Calculated properties

At the GFN1-xTB (tight binding) level, RuCo2Ni2Si10 [I4mm] (at p = 12 GPa) shows a volume of 14 Å³ per atom.
According to PBEsol, HfTiNb2N4 [Pmm2] (ε_biax = -0.75% in the (001) plane) has a volume of 10 Å³ per atom.
According to vdW-DF-C09, RuNiBi2 [P-3m1] has a volume of 20 Å³ per atom.
At the PBE level, B2 CoFe [Pm-3m] (+0.8% uniaxial strain along [001]) shows a volume of 12 Å³ per atom. Experiment gives unstrained CoFe (Pm-3m) a volume of 11.66 Å³/atom (diffraction).
At the MACE-MPA-0 (machine-learned potential) level, Hf2Ti4C3N3 [Cm] shows a volume of 11 Å³ per atom.
According to PBE, CdCuAl4O8 [F-43m] (ε_biax = +1% in the (001) plane) has a volume of 10 Å³ per atom.
At the r²SCAN level, stannite Cu2HgSiTe4 [I-42m] shows a volume of 28 Å³ per atom.
According to PBE, NiPt [R-3m] has a volume of 14 Å³ per atom.
At the PET-OMat-S (machine-learned potential) level, ZrTi7N4 [Cm] (+1% biaxial strain in the (001) plane) shows a volume of 13 Å³ per atom.
At the PBE level, HfPtGe2 [Pmn21] (-1% biaxial strain in the (001) plane) shows a volume of 18 Å³ per atom.
According to rVV10, Ge2As2Te5 [P-3m1] has a volume of 29 Å³ per atom.
At the PBEsol level, PbAl2SnO6 [P4/mmm] shows a volume of 10 Å³ per atom.
According to PBEsol, KBiHf2O6 [Amm2] has a volume of 14 Å³ per atom.
At the PET-OMat-S (machine-learned potential) level, RbKS3 [Cmc2_1] shows a volume of 30 Å³ per atom.
According to MACE-MPA-0 (machine-learned potential), V6SiAs [Pm-3] has a volume of 13 Å³ per atom.
According to LDA, PbSe [Cmcm] has a volume of 27 Å³ per atom. Experiment gives PbSe (Fm-3m) a volume of 28.45 Å³/atom (120 K, diffraction).
At the PBEsol level, GeO2 [P2_13] shows a volume of 16 Å³ per atom. In the lab, GeO2 (P42/mnm) shows a volume of 9.20 Å³/atom (diffraction).
According to PBE, Y2InGaO6 [P-6m2] (at p = 16 GPa) has a volume of 12 Å³ per atom.
According to MACE-MPA-0 (machine-learned potential), cubic Si3N4 (ε_biax = -0.75% in the (001) plane) has a volume of 8 Å³ per atom. In experiments on unstrained Si3N4 (P63/m), the volume is 10.39 Å³/atom (150 K, diffraction).
According to revPBE, WNb [Cmmm] has a volume of 17 Å³ per atom.
At the LDA level, ScSbSe3 [R3m] (at p = 8 GPa) shows a volume of 21 Å³ per atom.
According to PBE, TiMoN2 [P-3m1] has a volume of 10 Å³ per atom.
According to CHGNet 0.3.0 (machine-learned potential), Mo3Cr3Si2 [R32] (uniaxial strain ∥ [0001]: -3%) has a volume of 13 Å³ per atom.
At the PBE level, GaAl2PAs2 [I-4m2] shows a volume of 23 Å³ per atom.